Simulation summary

r²SCAN run on KZn2AcF8 in I-4 finished: volume = 15.6 Å³ per atom
r²SCAN run on Zn2PdF6 in P-31m finished: volume = 12.2 Å³ per atom
r²SCAN run on Sr₄Au in Pm3̄m, no. 221 finished: volume = 47.9 Å³ per atom
r²SCAN run on K₃Ca₂PdO₆ in C2/m, no. 12 finished: volume = 14.7 Å³ per atom
r²SCAN run on ScZr₅Al₆ in Immm, no. 71 finished: volume = 19.2 Å³ per atom
r2SCAN+rVV10 run on TlIn5S6 in P21/m finished: volume = 25.1 Å³ per atom
r2SCAN+rVV10 run on TlErP₂Se₆ in P2₁, no. 4 finished: volume = 25.6 Å³ per atom
r²SCAN run on Pd8As2S in C2/m finished: volume = 15.3 Å³ per atom
r2SCAN+U+rVV10 run on C₄H₂₀MnN₄O₁₈V₆ in P1̄, no. 2 finished: volume = 9.6 Å³ per atom [experiment: volume 9.98 Å³/atom (293 K, diffraction)]
r²SCAN run on Sc6AsSe3S2 in C2/m finished: volume = 19.5 Å³ per atom
r²SCAN run on ordered Au₃Ga₀.₅Al₀.₅ in I4/mmm, no. 139 finished: volume = 17.3 Å³ per atom
r²SCAN run on TiWCr in I4mm finished: volume = 14.5 Å³ per atom
r²SCAN run on Y₂Cu₂Au in C2/m, no. 12 finished: volume = 20.6 Å³ per atom
r2SCAN+U run on SrMn₄Cm₃O₁₂ in Pm, no. 6 finished: volume = 11.6 Å³ per atom
r2SCAN+rVV10 run on C₁₀H₁₄B₂Cl₄N₂O₄Pt in P1̄, no. 2 finished: volume = 11.1 Å³ per atom [experiment: volume 11.96 Å³/atom (293 K, diffraction)]
r2SCAN+rVV10 run on Rb₂HgZn₂Br₆ in P1̄, no. 2 finished: volume = 34.1 Å³ per atom